Calculated properties

With PET-OMat-S (machine-learned potential), we obtain for Al3GaPAs2Sb in Cm a heat of formation of -0.36 eV/atom. Calculations on Al6As8BGa in P3m1 with GGA-PBEsol yield a heat of formation of -0.27 eV/atom. Calculations on rhodium triantimonide in Im-3 with DFT-LDA yield a heat of formation of -0.42 eV/atom. Experimentally, it has a formation enthalpy of -140 kJ/mol, or -0.35 eV per atom (give or take 0.022, by direct synthesis calorimetry). Calculations on Y3Sc4N7 in C2/m with GGA-PBEsol yield a heat of formation of -1.94 eV/atom. With GGA-PBEsol, we obtain for ordered Sc0.4Ga0.2Al0.4N in Imm2 a heat of formation of -1.35 eV/atom. With r²SCAN, we obtain for CHf4N3 in Pm-3m (remark: doubtful: it includes the strain energy of another functional's geometry) a heat of formation of -1.83 eV/atom. Calculations on tetragonal perovskite SRO in I4/mcm with GGA-PBE yield a heat of formation of -1.80 eV/atom. Calculations on ordered Ge0.375Si0.625 in Cm with GGA-PBEsol yield a heat of formation of 0.01 eV/atom. Calculations on Ti3Co2NiSi3 in Amm2 with GGA-PBE (remark: doubtful: it includes the strain energy of another functional's geometry) yield a heat of formation of -0.75 eV/atom. Calculations on ordered Cd0.75Zn0.25Te0.75S0.25 in R3m with GGA-PBEsol yield a heat of formation of -0.42 eV/atom. With MACE-MPA-0 (machine-learned potential), we obtain for GaInO3 in Cm a heat of formation of -1.78 eV/atom. Calculations on a 2D slab of ordered In0.75Ga0.25Se0.375S0.625 with GGA-PBEsol yield a heat of formation of -0.53 eV/atom. Calculations on ordered As2S1.5Se1.5 in Cm with PBE+D3(BJ) yield a heat of formation of -0.16 eV/atom. With GGA-PBEsol, we obtain for B1 indium(III) arsenide (remark: doubtful: it includes the strain energy of another functional's geometry) a heat of formation of -0.05 eV/atom. Measurements on InAs (zincblende, F-43m) find a formation enthalpy of -57.7 kJ/mol (300 K). With GGA-PBEsol, we obtain for ordered Si0.75Ge0.25O2 in P2 a heat of formation of -2.50 eV/atom. Calculations on ordered Al0.25Ga0.75Sb0.25As0.75 in R3m with r²SCAN yield a heat of formation of -0.40 eV/atom. With PBE+rVV10L, we obtain for ReSTe in P63mc a heat of formation of -0.06 eV/atom. With GGA-PBE, we obtain for CGe4Si2Sn3 in Cm a heat of formation of 0.28 eV/atom. With WC, we obtain for ordered Ba0.5Ca0.5Pd2As2 in I4/mmm (remark: doubtful: it includes the strain energy of another functional's geometry) a heat of formation of -0.72 eV/atom. With GGA-PBEsol, we obtain for Na2H8AsPO10 in Pm a heat of formation of -1.51 eV/atom. Calculations on Cu2AlGaS4 in I-4 with PBE+D3(BJ) yield a heat of formation of -0.76 eV/atom. Calculations on BaAl4 in I4/mmm with WC (remark: doubtful: it includes the strain energy of another functional's geometry) yield a heat of formation of -0.31 eV/atom. Experimentally, it has a formation enthalpy of -28 kcal/mol (298 K). Calculations on K4AgAuSbAs in Cm with vdW-DF-C09 yield a heat of formation of -0.46 eV/atom. Calculations on C3GeSi5Sn in Cm with GGA-PBE yield a heat of formation of 0.24 eV/atom. Calculations on ordered Mg0.5Zn0.5I2 in P2/m with rev-vdW-DF2 yield a heat of formation of -1.08 eV/atom. With DFT-LDA, we obtain for Y2Sc2InN5 in R3m (remark: doubtful: it includes the strain energy of another functional's geometry) a heat of formation of -1.94 eV/atom. Calculations on ordered AlAs0.125P0.375Sb0.5 in R3m with MACE-MPA-0 (machine-learned potential) yield a heat of formation of -0.31 eV/atom. Calculations on a 2D slab of ordered Sb2Se0.5Te2.5 in C2/m (1-layer) with PBEsol+D3 (remark: doubtful: it includes the strain energy of another functional's geometry) yield a heat of formation of -0.05 eV/atom. With GGA-PBEsol, we obtain for Ba2LaNbO6 in C2/m (remark: doubtful: it includes the strain energy of another functional's geometry) a heat of formation of -3.19 eV/atom. With rVV10, we obtain for ordered Zr0.5Hf0.5Cl3 in P-31m (remark: doubtful: it includes the strain energy of another functional's geometry) a heat of formation of -1.92 eV/atom. Calculations on La2O4Sr in Cmcm with MACE-MPA-0 (machine-learned potential) yield a heat of formation of -3.33 eV/atom. With GGA-PBEsol, we obtain for B4Co4Ni3Pt in Amm2 a heat of formation of -0.27 eV/atom.